First-principles data

[DFT-LDA] cubic Cs3RbAu4 (Pm-3m): calculated band gap = 1.10 eV
[HSE06+D3(BJ)] ZrTiSe2Te2 (P3m1): lowest optical phonon at the zone centre (negative if imaginary) = 35.75 cm⁻¹
[DFT (PBEsol)] tetragonal Li2BeSiTe4 (I-4): lowest optical phonon at the zone centre (negative if imaginary) = 47.04 cm⁻¹, mean electronic relative permittivity = 7.210, long-wavelength refractive index (mean over directions) = 2.685, birefringence (extraordinary less ordinary index) = 0.082
[PET-MAD-S 1.6 (machine-learned potential)] ZrCuPdAl (F-43m): longitudinal speed of sound in a polycrystal = 5.045 km/s, transverse speed of sound in a polycrystal = 2.246 km/s, elastic Debye temperature = 300.7 K
[HSE06 hybrid DFT] In2Al3GaAs4P2 (Cm), at 3 GPa: calculated band gap = 1.51 eV
[r2SCAN meta-GGA] Fr2KAsH2F4 (I4/mmm): formation energy = -1.75 eV/atom
[r2SCAN meta-GGA] tetragonal ThNBr (P4/nmm): highest zone-centre vibration of the computed cell = 672.3 cm⁻¹
[WC] tetragonal Rb2CdF2I2 (I4/mmm): lowest optical phonon at the zone centre (negative if imaginary) = 37.25 cm⁻¹
[optB86b-vdW] rhombohedral Sb2S2Te (R-3m), (0001) plane strained biaxially by +1.5%, remaining dimensions unchanged: energy relative to the unstrained cell = 3.948 meV/atom, mean in-plane stress, positive in tension = 1.569 GPa
[rVV10] hexagonal Sn2Se3Te (P-6m2): formation energy = -0.10 eV/atom
[DFT (PBEsol)] tetragonal Al8NP7 (P-4m2), pressurized to 3 GPa: volume = 18.3 Å³/atom
[vdW-DF2] monoclinic CaGeBr4 (C2/m), lattice fixed to that of CaGeCl4: lowest optical phonon at the zone centre (negative if imaginary) = 39.15 cm⁻¹
[PET-OMAD-S+D3(BJ) (machine-learned potential)] trigonal Ga5AlSb6 (P3m1): formation energy = -0.06 eV/atom
[DFT (PBEsol)] tetragonal Zr2Ru3In (P4/mmm), lattice fixed to that of Ta2Ru3In: resistivity times mean free path, ρλ (along c) = 13.52 10⁻¹⁶ Ω m²
[r2SCAN meta-GGA] TaTiCN (R3m): volume = 10.4 Å³/atom
[r2SCAN-L] tetragonal NbRuPtAl (I-4m2): density of states within about 0.2 eV of the Fermi level = 0.358 states/eV per atom, mean Fermi velocity = 3.001 10⁵ m/s
[DFT (PBEsol)] tetragonal La2YSn (P4/mmm): lowest optical phonon at the zone centre (negative if imaginary) = 63.44 cm⁻¹, resistivity from phonons at 300 K (in the basal plane) = 80.01 μΩ cm, resistivity from phonons at 300 K (along c) = 73.80 μΩ cm, electron-phonon coupling constant λ = 0.882, electrons' mean free path at 300 K = 1.989 nm
[r2SCAN meta-GGA] TaNb2W2Ru (Cmmm): density of states within about 0.2 eV of the Fermi level = 0.782 states/eV per atom, Drude plasma energy (mean over directions) = 5.529 eV, resistivity times mean free path, ρλ (mean over directions) = 9.267 10⁻¹⁶ Ω m²
[HSE06 hybrid DFT] hexagonal Hf4SeS (P-6m2): calculated band gap = 0.00 eV
[rVV10] rhombohedral Pt3S5O (R3): hole mass (harmonic mean over directions) = 0.704 m_e, shear modulus (Hill average) = 35.70 GPa, Young's modulus (Hill average) = 88.04 GPa, highest zone-centre vibration of the computed cell = 388.9 cm⁻¹, energy of mixing from PtO2 and PtS2 in the P-3m1 structure = 27.77 meV/atom, Poisson's ratio (Hill average) = 0.233
[PET-OMAD-S (machine-learned potential)] monoclinic SrTa2O6 (C2/m): mean lattice thermal conductivity at 300 K = 6.556 W/(m K), mean lattice thermal conductivity at 300 K with a single isotope of each element = 6.565 W/(m K)
[SevenNet-l3i5 (machine-learned potential)] monoclinic Cs5HBr4 (C2/m): shear modulus (Hill average) = 6.39 GPa, Young's modulus (Hill average) = 16.13 GPa, highest zone-centre vibration of the computed cell = 530.1 cm⁻¹, Poisson's ratio (Hill average) = 0.263, longitudinal speed of sound in a polycrystal = 2.406 km/s, transverse speed of sound in a polycrystal = 1.364 km/s
[r2SCAN meta-GGA] orthorhombic MnTe (Cmc21), under biaxial strain of -1.2% in the (100) plane: volume = 31.2 Å³/atom; vs measured: unstrained MnTe (P63/mmc): volume = 25.25 Å³/atom (diffraction)
[WC] triclinic CsVSSe2 (P-1) (remark: doubtful: it includes the strain energy of another functional's geometry): formation energy = -0.94 eV/atom